r2SCAN+rVV10 gives the Cs4K4CrO5(N3)3F (10-2) surface (space group P1, no. 1) (no spin) (remark: perhaps lowered by a distortion) a surface energy γ of 0.26 J/m².

HSE06 hybrid DFT gives CuZnGaSe2S (space group C222, no. 21) a formation energy of -0.73 eV atom⁻¹.

r2SCAN meta-GGA predicts that Si2B11P (space group Cm, no. 8) has a formation energy of -0.18 eV atom⁻¹.

HSEsol predicts that CsAl(PO4)F (space group P213, no. 198) has a calculated band gap of 6.73 eV.

r2SCAN meta-GGA gives MgOs2O6 (space group P42/mnm, no. 136) a magnetic moment of 0.00 μ_B/atom.

r2SCAN meta-GGA gives Sr3La2Sb4 (space group R3, no. 146) a formation energy of -1.33 eV atom⁻¹.

r2SCAN+rVV10 predicts that the cobalt bromide (11-22) surface (space group P-3m1, no. 164) has a surface energy γ of 0.36 J/m².

r2SCAN+rVV10 predicts that Au2AgPb (space group Fm-3m, no. 225) has a D_calc of 14.74 g/cm^3, an energy relative to competing phases of 84 meV per atom, an energy of cohesion of 3.47 eV atom⁻¹ and a density of states at the Fermi level of 0.16 per eV per atom.

r2SCAN+rVV10 gives Sn4SeS3 (space group R3, no. 146) a V/N of 26.2 Å3/atom.

PBEsol+DMFT at 600 K with a fixed double counting predicts that Zr2Ti2N3 (space group C2/m, no. 12) has a magnetic-ion share of the DMFT DOS at the gap edge where that share is smaller (0 if gapless or if a wide band sets the gap) of 0.00 %.

r2SCAN+U predicts that the CrWF6 (10-1) surface (space group P21/m, no. 11) has a surface energy γ of 0.80 J/m².

r2SCAN meta-GGA predicts that TcMn4OsZn2C (space group Pmmm, no. 47) has a V/N of 12.9 Å3/atom.

r2SCAN+DMFT at 600 K with a fixed double counting, paramagnetic predicts that Li4Hf2TiS6 (space group P21/m, no. 11) (double counting: fixed, bands: r2scan, kelvin: 600) has an Eg (DMFT, paramagnetic) of 0.0 eV, a m*/m_band (DMFT) of 1.48, a γ per formula unit (DMFT) of 16.7 mJ/(mol K²), a DMFT long-time local moment along one axis in the paramagnetic state, maximum over sites of 0.55 μ_B and a largest equal-time local moment along one axis in DMFT of 1.58 μ_B.

As measured, H2O (Cmc21) has a density of 0.92 g/cm³ (ice XI (orthorhombic)). As measured, H2O (ice, P63/mmc) has an optical gap of 7.4 eV (ultraviolet absorption edge). HSE06+D3 predicts that water (space group Cmc21, no. 36) has a calculated direct gap Eg^dir of 7.60 eV, a D_calc of 1.00 g/cm^3 and an energy relative to competing phases of -361 meV per atom.

r2SCAN+rVV10 predicts that LaSbTe3 (space group P21/m) has a V/N of 32.2 Å3/atom.

DFT (PBEsol) gives NaCo2Se2 (space group I4/mmm) a V/N of 17.2 Å3/atom.

r2SCAN meta-GGA predicts that Sr3Tm2Si5 (space group P21/m, no. 11) has a formation energy of -0.61 eV atom⁻¹.

r2SCAN meta-GGA gives Mn2IrPd2Cu (space group P4/mmm) a formation energy of -0.26 eV atom⁻¹.

r2SCAN meta-GGA predicts that YFeOs (space group Pnma, no. 62) has a V/N of 18.3 Å3/atom.

r2SCAN meta-GGA gives Ca3SeF4 (space group R-3m, no. 166) a D_calc of 3.47 g/cm^3, an energy relative to competing phases of 44 meV per atom and an energy of cohesion of 5.26 eV atom⁻¹.

Experiment gives Pd3Si (Pnma) a formation enthalpy of -252.3 kJ/mol. the RPA on formation and cohesion (on r2SCAN's orbitals) gives Pd3Si (space group I-4, no. 82) a cohesive energy in the random-phase approximation of 4.36 eV atom⁻¹ and an ACFDT-RPA formation energy of -0.57 eV atom⁻¹.

r2SCAN+rVV10 predicts that Nb4P3N (space group Pmm2, no. 25) has a V/N of 14.6 Å3/atom.

r2SCAN meta-GGA predicts that CsNiO2 (space group C2/c, no. 15) has a bulk modulus of 31 GPa.

r2SCAN+U+rVV10 gives NaCu2MnTc4O12 (space group Immm, no. 71) a net magnetization μ₀M with unconstrained spin directions of 0.20 T and a net magnetisation per magnetic atom with non-collinear spins allowed of 0.51 μ_B.

r2SCAN+U+rVV10 gives FeTiSnO6 (space group P42nm, no. 102) a V/N of 10.9 Å3/atom.

r2SCAN meta-GGA gives MnCo2Cu2Be2Ga (space group P4/mmm, no. 123) a formation energy of -0.11 eV atom⁻¹.

r2SCAN meta-GGA gives RbAgSnBi2 (space group Pnma) a V/N of 34.0 Å3/atom.

r2SCAN meta-GGA gives Cr3As (space group Pm-3n, no. 223) a formation energy of 0.07 eV atom⁻¹.

r2SCAN meta-GGA gives Li2YMn2Zr2N6H (space group Cm) a maximum altermagnetic splitting ΔE_max of 0.30 eV, an average altermagnetic spin splitting of 0.069 eV and a stabilization energy of the best altermagnetic state over the best non-altermagnetic state of 17.5 meV per magnetic atom.

r2SCAN+U gives ZnFeVO4 (space group Imma, no. 74) a G of 71 GPa and a Young's modulus E of 188 GPa.

r2SCAN meta-GGA gives Ba3Zn2O5 (space group C2/c, no. 15) a magnetic moment of 0.00 μ_B/atom.

In the lab, Ca2Si (Pnma) shows a formation enthalpy of -168 kJ/mol (powder, 298 K, Knudsen effusion mass spectrometry and microbalance). r2SCAN+rVV10 predicts that Ca2Si (space group P4/n) has a formation energy of -0.50 eV atom⁻¹.